Calculated properties

At the PBEsol level, Hf4ZrS10 (space group C2/m) shows a density of 6.866 g/cc, an average nearest-neighbor distance ⟨d<sub>NN</sub>⟩ of 2.520 angstrom, a lattice parameter a of 11.82 angstrom, a lattice parameter b of 4.672 angstrom, a unit-cell parameter c of 11.19 angstrom and a β (conventional cell) of 118.2 degrees. At the LDA level, PdCo<sub>3</sub>Fe<sub>4</sub> (space group P4/mmm) (P4/mmm-ordered, unlike-pair fraction 50%) shows a density of 9.979 g/cc and an average nearest-neighbor distance ⟨d<sub>NN</sub>⟩ of 2.412 angstrom. At the PBE level, Sn<sub>2</sub>LaNaO<sub>6</sub> (space group Imm2) (at 12 gigapascals) shows a density of 6.657 g/cc, an average nearest-neighbor distance ⟨d<sub>NN</sub>⟩ of 2.091 angstrom and a minimum distance from Sn to any other atom of 2.034 angstrom. According to PBE, B1 indium mononitride (+1.5% isotropic strain within the (001) plane) has a density of 8.062 g/cc, an average nearest-neighbor distance ⟨d<sub>NN</sub>⟩ of 2.324 angstrom, a shortest bond length from N to its first coordination sphere of 2.324 angstrom, a d<sub>max</sub> from N to its first coordination shell of 2.389 angstrom and a strain perpendicular to the (001) plane of -1.291 %. Experimentally, unstrained InN (P63mc) has a density of 6.81 g/cm³ (298 K). According to PBEsol, BiHfSrKO<sub>6</sub> (space group P4<sub>2</sub>/mmc) has a density of 7.195 g/cc, an average nearest-neighbor distance ⟨d<sub>NN</sub>⟩ of 2.230 angstrom, a lattice parameter a of 5.824 angstrom and a unit-cell parameter c of 8.303 angstrom. At the r2SCAN+rVV10 level, copper monoxide (CuO) (space group Cmce) shows a density of 6.659 g/cc, an average nearest-neighbor distance ⟨d<sub>NN</sub>⟩ of 1.960 angstrom, a lattice parameter a of 3.919 angstrom, a lattice parameter b of 5.166 angstrom, a unit-cell parameter c of 7.838 angstrom and a mean distance d<sub>avg</sub> of the 4 nearest atoms from the Cu site of 1.961 angstrom. When CuO (tenorite, C2/c) is measured, the density is 6.5 g/cm³ (mineral specific gravity). According to PBE+D3(BJ), Ga<sub>2</sub>CdSiO<sub>6</sub> (space group P-3m1) has a density of 5.418 g/cc, an average nearest-neighbor distance ⟨d<sub>NN</sub>⟩ of 1.895 angstrom, a lattice parameter a of 3.020 angstrom, a unit-cell parameter c of 14.59 angstrom and a mean distance d<sub>avg</sub> of the 6 nearest atoms from the Si site of 1.927 angstrom. According to PBE+D3(BJ), hafnium(IV) telluride (HfTe<sub>2</sub>) (space group P-3m1) has a density of 8.442 g/cc, an average nearest-neighbor distance ⟨d<sub>NN</sub>⟩ of 2.869 angstrom, a lattice parameter a of 3.879 angstrom, a unit-cell parameter c of 6.547 angstrom and a mean distance d<sub>avg</sub> of the 3 nearest atoms from the Te site of 2.869 angstrom. Experiment gives it a = 3.951, c = 6.658 Å. According to PBEsol, Cu<sub>9</sub>RhPt<sub>2</sub> (space group P4/mmm) has a density of 11.98 g/cc, an average nearest-neighbor distance ⟨d<sub>NN</sub>⟩ of 2.584 angstrom, a lattice parameter a of 3.666 angstrom, a unit-cell parameter c of 10.99 angstrom and a mean distance d<sub>avg</sub> of the 12 nearest atoms from the Rh site of 2.582 angstrom. According to rev-vdW-DF2, Sn<sub>2</sub>MoSe<sub>6</sub> (space group C2/m) has a density of 6.135 g/cc, an average nearest-neighbor distance ⟨d<sub>NN</sub>⟩ of 2.622 angstrom, a lattice parameter a of 20.62 angstrom, a lattice parameter b of 3.674 angstrom, a unit-cell parameter c of 5.771 angstrom and a β (conventional cell) of 91.93 degrees. At the PBE level, Ge<sub>2</sub>ZrSnO<sub>6</sub> (space group P4/mmm) shows a density of 5.464 g/cc, an average nearest-neighbor distance ⟨d<sub>NN</sub>⟩ of 2.207 angstrom, a lattice parameter a of 5.771 angstrom, a unit-cell parameter c of 4.117 angstrom and a mean distance d<sub>avg</sub> of the 12 nearest atoms from the Ge site of 2.894 angstrom. At the PBE level, Ti<sub>2</sub>AlLiO<sub>6</sub> (space group Pmm2) shows a density of 2.809 g/cc, an average nearest-neighbor distance ⟨d<sub>NN</sub>⟩ of 1.802 angstrom, a lattice parameter a of 3.217 angstrom, a lattice parameter b of 8.345 angstrom, a unit-cell parameter c of 4.969 angstrom and a mean distance d<sub>avg</sub> of the 5 nearest atoms from the Ti site of 2.124 angstrom.